Crystal, Space group, System, Theory, Remark, Result, lab value
ordered Sn0.25Ge0.125Si0.625, "Cm, #8", "neutral Si_Sn defect (site 2 of 4), 48-atom simulation cell", DFT-HSE06, -, theoretical largest energy gap near the Fermi level 0.271 eV; theoretical energy gap between occupied and unoccupied states 0.271 eV, -
(110) anatase titanium dioxide surface, -, 5.3 Å slab, SevenNet-l3i5 (machine-learned potential), -, specific surface energy 0.9 J m⁻², "TiO2 (anatase, I41/amd): mean surface energy 0.7 J/m²"
Ge2NPO, Cc, "(010) surface, 9.3 Å film", HSE06@PBE, -, theoretical VBM–CBM gap 2.1 eV, -
(010) ordered NbAs0.5P0.5 surface, "Imm2, #44", 3.4 Å slab, DFT (LDA), -, E_vac − E_VBM 5.0 eV, -
Ru2GeSi, P4/mmm, "Cu substituting for Ge, 1 in 8", DFT-r2SCAN, -, electronic density of states near the Fermi level (within about 0.4 eV) 0.241 states/eV per atom, -
(100) ordered LiBiSe1.5S0.5 surface, "Imm2, #44", 14.0 Å slab, PBE0@PBE, -, electron affinity (EA) 3.7 eV, -
(010) PbSnSi4Ge6 surface, "Cm, #8", 12.2 Å slab, DFT-PBEsol, -, specific surface energy 1.1 J m⁻², -
ordered Sc0.5In0.5N, "P4/mmm, #123", "neutral Vac_Sc defect, 32-site supercell, all Δμ = 0 relative to the elemental phases", DFT-PBEsol, -, E_form 8.9 eV, -
Zr3HfC3N, "R3m, #160", "neutral Vac_C defect (site 2 of 3), 32-atom simulation cell", DFT-r2SCAN, -, electronic density of states near the Fermi level (within about 0.4 eV) 0.212 states/eV per atom, -
tantala (Ta2O5), "Cmmm, #65", "(010) face, 19.5 Å slab", MACE-MPA-0 (machine-learned potential), -, specific surface energy 0.7 J m⁻², -
(11-20) Si2CGe surface, "P6_3mc, #186", 3.4 Å slab, DFT-PBEsol, -, electron work function 4.5 eV, -
(110) CuHf surface, "Pm-3m, #221", 9.0 Å slab, DFT-PBEsol, -, specific surface energy 1.9 J m⁻², -
CoP, Pnma, "(100) surface, 10.0 Å film", vdW-DF2, -, specific surface energy 1.5 J m⁻², -
hexagonal ReB2, P63/mmc, "W substituting for Re, 1 in 8", DFT-PBE, -, electronic density of states near the Fermi level (within about 0.4 eV) 0.238 states/eV per atom, -
(110) rock-salt lead selenide surface, -, 17.4 Å slab, DFT (LDA), -, E_vac − E_VBM 4.8 eV, -
ordered Hf0.5Ti0.5O2, "I4_1md, #109", -, DFT-PBEsol, -, formation energy from the elements -3.3 eV atom⁻¹, "Hf0.5Ti0.5O2 (orthorhombic alpha-PbO2 type, disordered, Pbcn): formation enthalpy -3.513 eV/atom (powder, 298 K, oxide-melt solution calorimetry with tabulated oxide enthalpies)"
(11-20) wurtzite aluminum arsenide surface, "P6_3mc, #186", 10.0 Å slab, r2SCAN+D3(BJ), doubtful: it includes the strain energy of another functional's geometry, specific surface energy 0.9 J m⁻², -
(110) chalcopyrite copper indium sulfide surface, -, 9.9 Å slab, DFT-r2SCAN, -, electron affinity (EA) 4.4 eV, "CuInS2 (chalcopyrite, I-42d): electron affinity 4.04 eV"
ordered W0.5Mo0.5O3, "Pm, #6", -, rev-vdW-DF2, doubtful, electron effective mass m* 0.73 m0, -
NbWS4, P-6m2, "P substituting for S (next to 3 Nb), 1 in 16", MACE-MPA-0 (machine-learned potential), doubtful: it includes the strain energy of another functional's geometry, substitutional energy 1.9 eV, -
(0001) hexagonal tantalum disilicide surface, -, 6.6 Å slab, DFT-PBE, -, average nearest-neighbor distance 2.614 Å; height difference between the highest and lowest nuclei in the film 4.564 Å; minimum interatomic distance 2.558 Å, -
tetragonal WSi2, I4/mmm, -, DFT-PBE, -, a-axis lattice constant 3.227 Å; unit cell dimension c 7.866 Å; mass per unit volume 9.729 g/cc; average nearest-neighbor distance 2.613 Å; minimum interatomic distance 2.605 Å, "a = 3.211 Å (tetragonal), density 9870 kg/m³ (C11b)"
rutile tin dioxide, -, -, DFT-PBE, -, a-axis lattice constant 4.832 Å; unit cell dimension c 3.242 Å, "a = 4.74, c = 3.187 Å (powder, room-temperature XRD)"
ordered Sb2Se0.5Te2.5, "P-1, #2", -, DFT-r2SCAN, -, a-axis lattice constant 4.262 Å; length of lattice vector b 7.368 Å; unit cell dimension c 10.89 Å, -
antimony sulfide (Sb2S3), "R-3m, #166", "neutral Vac_S defect (3-fold site), 35-atom supercell, S-rich conditions", vdW-DF-C09, -, E_form 1.7 eV, -
V2CoO4, "Fd-3m, #227", -, DFT-r2SCAN, -, electronic density of states near the Fermi level (within about 0.4 eV) 0.555 states/eV per atom; spin polarization near E_F 80.70 %; largest on-site spin moment 2.412 μ_B, "ordered moment 3.05 μB (spinel, ferrimagnetic, for Co, 5 K, neutron diffraction)"
NbSSe, -, "Bi_Se defect in a sheet, 1-in-12 replacement", GFN1-xTB (tight binding), "doubtful: the average over energy may be far from the value at the Fermi level itself, and can even change the other way", electronic density of states near the Fermi level (within about 0.4 eV) 0.940 states/eV per atom, -
In4AlGaAs6, Cm, -, DFT-PBEsol, -, mean Ga–neighbor distance (4 nearest neighbors) 2.481 Å; mean Al–neighbor distance (4 nearest neighbors) 2.474 Å, -
MgHfB4, "Immm, #71", -, DFT-PBE, -, formation energy from the elements -0.5 eV atom⁻¹, -
(100) Pd3Pt2 surface, "C2/m, #12", 4.0 Å slab, DFT-PBE, -, theoretical VBM–CBM gap 0.0 eV, -
chromium tantalate (CrTaO4), "Pmn2_1, #31", "(100) face, 4.5 Å slab", DFT-PBEsol, -, E_vac − E_VBM 5.3 eV, -
(11-20) MoTiN2 surface, "P-6m2, #187", 8.6 Å slab, DFT-PBE, -, average nearest-neighbor distance 2.077 Å; height difference between the highest and lowest nuclei in the film 7.090 Å; minimum interatomic distance 1.979 Å, -